Formula, Space group, Case, Functional, Result, experiment
ZnAl4Sb4Te, "R3m, #160", -, PET-OMAD-S (machine-learned potential), B_0 47 GPa, -
Co3AgAl4, "P3m1, #156", -, r²SCAN, "near-Fermi-level density of states (DOS, window half-width ≈ 0.2 eV) 0.475 states/eV per atom; electron spin polarization in an energy window around E_F -36.10 %; maximum atom-resolved spin moment 1.837 μ_B", -
B2 RuAl, Pm-3m, -, PET-OMAD-S (machine-learned potential), VRH shear modulus G 98.93 GPa; VRH Young's modulus 255.6 GPa; elastic constant C11 299.7 GPa; elastic constant C12 157.2 GPa; elastic constant C44 123.2 GPa; ν_H 0.292, "shear modulus 106 GPa (polycrystal, experimental column of Table 8), Young's modulus 267 GPa (B2), Poisson's ratio 0.28 (polycrystal, experimental column of Table 8)"
Ag2CuIn2, "C2/m, #12", -1.5% biaxial strain in the (010) plane, r²SCAN, calculated bandgap 0.00 eV, -
LuPd4, "I4/m, #87", -, r²SCAN, theoretical density 12.14 g/cm³; ⟨d_NN⟩ 2.776 Å; unit-cell parameter a 6.344 Å; c-axis length 4.082 Å; Pd-site bond length averaged over the 12 nearest neighbours 2.851 Å, -
β-indium monoselenide, -, -2% uniaxial strain along [0001], rVV10, cell volume per atom 30.5 Å³/atom, -
FeIr4Cd3, "P4/mmm, #123", -, r²SCAN, "near-Fermi-level density of states (DOS, window half-width ≈ 0.2 eV) 0.602 states/eV per atom; electron spin polarization in an energy window around E_F -7.55 %; VRH shear modulus G 64.53 GPa; VRH Young's modulus 174.3 GPa; elastic constant C11 314.9 GPa; elastic constant C12 95.48 GPa", -
cadmium gallate spinel, -, at 4 GPa, r²SCAN, cell volume per atom 11.3 Å³/atom, -